Computed values

Compound	Space group	Functional	Result	measured
KPd2O3	R-3m, rhombohedral	GGA-PBE	cell volume per atom 17 A^3/atom	volume = 16.66 Å³/atom (293 K, diffraction)
NiRhO(AsO4)	C2/c, monoclinic	r²SCAN+U	magnetic moment per atom 0.0 μB per atom	-